Computed values

monoclinic NbAs2 (niobium diarsenide) (space group C2/m, monoclinic), relaxed from C2 | DFT-LDA | volume per atom 17 Å^3/atom; vs experimental value: volume = 18.01 Å³/atom (295 K, diffraction)
monoclinic Cs2HfF4Cl2 (space group C2/m, monoclinic) | TM (remark: doubtful: it relaxed to a cell whose proportions differ from the given one's by over 8%) | volume per atom 23 Å^3/atom